Calculated properties

UAsS [P4/nmm] by DFT (PBEsol) => volume per atom 19.1 A^3/atom; vs measured: volume 20.41 Å³/atom (diffraction)
V2Al3 [P4/m], Ge substituting for Al (next to 6 Al and 6 V), 1 in 18 by mBEEF (remark: doubtful: it includes the strain energy of another functional's geometry) => ΔE_sub 0.25 eV
PbCdS2 [C2/m, #12] by DFT (PBEsol) => bulk modulus K 67 GPa
InMgSr4Ba2 [P4mm, #99] by v2-sregTM => DOS within ~0.4 eV of EF 1.111 states/eV per atom
Sn3AgRh4La2 [C222, #21], Sb substitutional on Sn (8-fold site), sublattice concentration 1/9 by DFT (PBEsol) => ΔE_sub -0.16 eV
PtSr2NSb [P4/mmm, #123], Ca substitutional on Sr, sublattice concentration 1/12 by r²SCAN+SOC => DOS within ~0.4 eV of EF 0.269 states/eV per atom
Al7InAs8 [Pmm2, #25] by DFT (r2SCAN) => lattice constant a 4.050 Å, cell length b 8.102 Å, c lattice constant 11.46 Å
Mg2NiGa8 [P4/mmm] by DFT (r2SCAN) => lattice constant a 4.129 Å, c lattice constant 10.83 Å
FeCuSr2O3S (100) [P4/nmm, #129], film 9.6 angstroms in thickness by DFT (r2SCAN) => DOS within ~0.2 eV of EF 0.102 states/eV per atom, spin polarization P close to the Fermi level -17.73 %, maximum local spin moment 3.906 μB
Rh5TiSc2B2 [P4/mbm, #127], P substitutional on B, sublattice concentration 1/8 by DFT (r2SCAN) => ΔE_sub -0.19 eV
Al8PAs3Sb4 [Pm, #6] by r²SCAN0 => computed largest gap near EF 2.147 eV, computed energy separation between the highest filled and lowest empty states 2.147 eV
InY4Se3 (100) [I4/mmm, #139], film 5.8 angstroms in thickness by r²SCAN+rVV10 => surface energy 0.78 J/m²
Rh2ZrHf3 [P4/mmm, #123] by DFT (r2SCAN) => computed band gap 0.00 eV
Cd4ZnS4Te [Imm2], neutral S vacancy (site 3 of 4), 30-atom cell, from the pure elements by hybrid DFT (HSE06) (remark: doubtful: it includes the strain energy of another functional's geometry) => energy of formation 3.16 eV
CrTa2Se4Te2 [P3m1, #156] by r²SCAN+rVV10 (remark: not the ground state; doubtful) => DOS within ~0.4 eV of EF 0.615 states/eV per atom
Ni7Fe3Mn2 [F222, #22], Pt substitutional on Ni (site 3 of 5), doped with 14.3% platinum by DFT (r2SCAN) => DOS within ~0.4 eV of EF 0.615 states/eV per atom, spin polarization P close to the Fermi level -50.61 %, net spin magnetic moment per cell 20.87 μB, maximum local spin moment 3.671 μB
Nb14WRh [Cmmm] by DFT (r2SCAN) => lattice constant a 6.515 Å, cell length b 9.327 Å, c lattice constant 9.222 Å
W2SrO6 [C2/m, #12] by DFT (r2SCAN) => computed energy separation between the highest filled and lowest empty states 1.654 eV
AgPtRu2 (11-20) [R3m, #160], film 6.8 angstroms in thickness by DFT (PBEsol) => computed band gap 0.00 eV
VCr5 [Cmmm] by MACE-MPA-0 (machine-learned potential) => volume per atom 12.0 A^3/atom
Ag2NaSbBr6 [R3, #146], neutral vacant Ag site (site 2 of 2), simulation box of 30 atoms by DFT (PBEsol) (remark: doubtful: the moment doesn't fit the electron count, so bands are partly filled on this k-mesh) => net spin magnetic moment per cell 0.774 μB, maximum local spin moment 0.075 μB
D0c AlPt3, Cr substitutional on Al, sublattice concentration 1/8 by PBEsol+DMFT => long-time d-shell moment in the paramagnet (maximum over sites) 3.464 μB, largest instantaneous d-electron local moment 3.708 μB
Sn2GeSi (010) [P2_1/m, #11], d_slab = 6.4 Å, hydrogen termination by hybrid DFT (HSE06) => computed band gap 1.90 eV
theta-Al2O3, Pb substitutional on Al (4-fold site), sublattice concentration 1/16 by DFT (LDA) => net spin magnetic moment per cell 0.960 μB, maximum local spin moment 0.252 μB
Ti6RhCu [Fmmm] by r²SCAN+rVV10 => DOS within ~0.4 eV of EF 0.980 states/eV per atom
LaYCu2 [P4/mmm], neutral Y vacancy, 32-atom cell by DFT (PBEsol) => DOS within ~0.4 eV of EF 0.882 states/eV per atom
HgCu2Br3I [P1, #1], Se substitutional on I, sublattice concentration 1/5 by DFT (PBEsol) (remark: doubtful) => net spin magnetic moment per cell 0.309 μB, maximum local spin moment 0.054 μB
Ta2O5 [Cmmm, #65], Ru substitutional on Ta, sublattice concentration 1/8 by r²SCAN+rVV10 => net spin magnetic moment per cell 3 μB
Ni3CdCs4F12 [R-3m, #166] by HSEsol => computed largest gap near EF 5.545 eV, computed energy separation between the highest filled and lowest empty states 5.545 eV, maximum local spin moment 1.786 μB
Ni6Ti4ScMg [I4/mmm, #139] by optB88-vdW (remark: doubtful: it includes the strain energy of another functional's geometry) => mixing enthalpy with respect to P4/mmm ScTi2Ni3 and P4/mmm MgTi2Ni3 -4.262 meV atom⁻¹
GaCuLaMg [F-43m, #216], Pb substitutional on Mg, sublattice concentration 1/8 by PET-OMat-S (machine-learned potential) => ΔE_sub 0.18 eV
AlGa2Ca4 [R-3m, #166] by WC => DOS within ~0.2 eV of EF 0.532 states/eV per atom